Computed values

Task: estimate the DFT-r2SCAN result for InReO4 (space group I4_1/a).
Answer: density 5.77 g/cm³, energy above competing phases 193 meV/atom and cohesive energy 5.13 eV/atom

Q: What does DFT-r2SCAN give for the (110) surface of Pd6Hg2B (space group Fm-3m)?
A: The surface energy is 1.34 J/m².

Task: estimate the DFT-r2SCAN result for RaAg2SnS4 (space group I222).
Answer: volume 26.4 Å³ per atom

Q: What does r2SCAN+U give for Al3MoO6 (space group R-3)?
A: The bulk modulus is 239 GPa.

Q: What does HSEsol give for SrCu15ZnGa15Te32 (space group P1)?
A: The net moment is 0.00 μB per atom.

Q: What does DFT-r2SCAN give for HfVB4 (space group Immm)?
A: The density is 8.42 g/cm³, the energy above competing phases is 77 meV/atom, the cohesive energy is 6.81 eV/atom and the states at Fermi level is 0.26 per eV per atom.

Q: What does DFT-r2SCAN give for Ta6PdPo (space group Cmcm)?
A: The density is 14.62 g/cm³, the energy above competing phases is 86 meV/atom, the cohesive energy is 6.82 eV/atom and the states at Fermi level is 0.70 per eV per atom.

Task: estimate the r2SCAN+rVV10, against HSE06's band edges result for Zn on Ga's site in Ga2C4H12Te2IBr (space group P1).
Answer: defect's acceptor level, above the valence-band top 0.66 eV, defect's deepest level, from the nearer band edge 0.66 eV, peak of the defect's emission 1.20 eV and defect's classical barrier to capture 0.80 eV

Q: What does r2SCAN+U give for Ba16SrCu8Te7O48 (space group P4/mmm) (remark: the magnetic order is undecided)?
A: The net moment is 0.00 μB per atom.

Task: estimate the DFT-r2SCAN result for the (111) surface of MnRhB2 (space group Amm2).
Answer: surface energy 1.78 J/m²

Q: What does r2SCAN+rVV10 give for TlTaF8 (space group Cmmm)?
A: The volume is 13.9 Å³ per atom.

Task: estimate the r2SCAN+rVV10 result for the (111) surface of CsWS3 (space group C2/m).
Answer: surface energy 0.20 J/m²

Q: What does DFT-r2SCAN give for a V_Ga^× center in Rh2GaAl (space group Fm-3m) (in the gallium-rich limit)?
A: The defect formation energy is 1.14 eV.

Task: estimate the DFT-r2SCAN result for PdPt4SiSb (space group P4/mmm).
Answer: energy of formation -0.50 eV per atom

Q: What does r2SCAN+D4 give for W2MoS6 (space group Cmcm)?
A: The net moment is 0.00 μB per atom.

Task: estimate the DFT-PBEsol result for ReFeB4 (space group Pmma).
Answer: volume 8.3 Å³ per atom

Q: What does DFT-r2SCAN give for BaMgSb (space group P4/nmm)?
A: The density is 4.76 g/cm³, the energy above competing phases is 155 meV/atom, the cohesive energy is 2.92 eV/atom and the states at Fermi level is 0.25 per eV per atom.

Q: What does r2SCANh give for Rb2BeH4 (space group Pnma)?
A: The volume is 16.5 Å³ per atom.

Task: estimate the DFT-HSE06 result for Cs2NaBiCl6 (space group Fm-3m).
Answer: calculated band gap 4.69 eV
Measurements on it find an optical gap of 3.42 eV (UV-vis absorption).

Task: estimate the r2SCAN+rVV10 result for the (110) surface plane of CaNiSb2 (space group I-42d) (ISPIN = 1).
Answer: work function 3.98 eV

Q: What does DFT-r2SCAN give for Ta6W5Sn2 (space group P4/mmm)?
A: The bulk modulus is 193 GPa.

Q: What does DFT-r2SCAN give for Sn2GeO6 (space group Pbcn)?
A: The density is 6.85 g/cm³, the energy above competing phases is 33 meV/atom and the cohesive energy is 4.83 eV/atom.

Q: What does DFT-r2SCAN give for NaCu3S2 (space group I-42d)?
A: The net moment is 0.00 μB per atom.

Task: estimate the r2SCAN+rVV10 result for the (112) surface of Cd2TeSe (space group P-4m2).
Answer: surface energy 0.40 J/m²

Task: estimate the r2SCAN+rVV10 result for the (001) surface of Cs2(N3)Br (space group I4/mmm).
Answer: surface energy 0.35 J/m²

Task: estimate the r2SCAN+rVV10 result for KNaHfGeO5 (space group P21).
Answer: bulk modulus 92 GPa

Q: What does r2SCAN+rVV10 give for In3GaSe4S2 (space group I41/amd)?
A: The volume is 25.3 Å³ per atom.

Q: What does DFT-r2SCAN give for Li8Sr3Ca3Si4N12 (space group P2)?
A: The density is 3.40 g/cm³, the energy above competing phases is 13 meV/atom and the cohesive energy is 4.45 eV/atom.

Task: estimate the r2SCAN+rVV10 result for Be3ReO3N2H (space group Pm).
Answer: bulk modulus 198 GPa

Task: estimate the DFT-HSE06 result for CsNbTeO6 (space group Ima2).
Answer: volume 15.3 Å³ per atom

Q: What does DFT-r2SCAN give for Ti2GeSi3 (space group Pmma)?
A: The density is 4.77 g/cm³, the energy above competing phases is 29 meV/atom, the cohesive energy is 5.05 eV/atom and the states at Fermi level is 0.23 per eV per atom.

Task: estimate the r2SCAN+rVV10 result for GaS (space group P42/m).
Answer: calculated band gap 2.42 eV
In experiments on GaS (hexagonal, P63/mmc), the band gap is 2.59 eV (indirect).